First-principles data

[LDA] calcium-doped ZnO, hexagonal BN-like polymorph with planarity enforced, 25% cation-site doping, no applied stress, one SQS realization with cell contents Zn36Ca12O48 (remark: not checked against measurements): lattice constant a = 3.492 Å, lattice constant c = 4.501 Å
[PBEsol] gadolinium-doped Hf0.5Zr0.5O2 in the polar Pca2_1 phase, Gd on 12.5% of cation sites with compensating V_O on 3.12% of O sites, (001) growth plane, +2% biaxial strain, disorder represented by a single quasi-random Hf14Zr14Gd4O62 supercell (remark: not checked against measurements): lattice constant a = 5.362 Å, lattice constant b = 5.182 Å, lattice constant c = 5.066 Å
[r2SCAN+rVV10] rutile TiO2 with 1 Ga_Ti and 1 H_i per 8-f.u. cell, stress-free P1 cell, most stable atomic arrangement found, axes from the ideal rutile unit cell (a ≤ b) (remark: not checked against measurements): lattice constant a = 4.539 Å, lattice constant b = 4.655 Å, lattice constant c = 2.957 Å, volume per formula unit = 31.24 Å³, largest deviation of a cell angle from 90° = 0.8 degrees
[r2SCAN] In2IrBa (Cmcm), a < c < b: lattice constant a = 4.470 Å, lattice constant b = 11.672 Å, lattice constant c = 8.072 Å; vs expt.: a = 4.433, b = 11.513, c = 8.06 Å (diffraction, on the paper's own axes)
[PBEsol] Ruddlesden-Popper Sr2TiO4 supercell (4 f.u.) in which Hf replaces 1 of the Ti atoms, cell and ions fully relaxed at 0 GPa, P4/m, Ruddlesden-Popper prototype axes ordered a ≤ b (remark: not checked against measurements): lattice constant a = 3.909 Å, lattice constant b = 3.909 Å, lattice constant c = 12.632 Å, volume per formula unit = 96.49 Å³, mean bond angle at the anions that join octahedra = 171.5 degrees
[PBEsol] rutile TiO2 with 2 Ti replaced by Ga and 1 oxygen vacancy in a supercell of 8 formula units, (101) film strained to lattice-match MoO2, minimum-energy configuration among those sampled, P1 space group, ideal rutile coordinate system (remark: not checked against measurements; for one orientation of the dopants): lattice constant a = 4.624 Å, lattice constant b = 4.848 Å, lattice constant c = 2.935 Å, volume per formula unit = 32.83 Å³, largest deviation of a cell angle from 90° = 2.4 degrees
[LDA] polar orthorhombic (Pca21) HfO2 with Ce on 12.5% of the cation sites, (001) film at +2% biaxial strain, one quasi-random Hf28Ce4O64 cell (remark: not checked against measurements): lattice constant a = 5.322 Å, lattice constant b = 5.133 Å, lattice constant c = 4.990 Å
[r2SCAN+rVV10] Hf0.25Zr0.75O2 in the polar orthorhombic phase (space group Pca2_1, No. 29) with uncompensated V_O on 4.69% of O sites, no applied stress, one SQS realization with cell contents Zr24Hf8O61 (remark: not checked against measurements): lattice constant a = 5.258 Å, lattice constant b = 5.054 Å, lattice constant c = 5.043 Å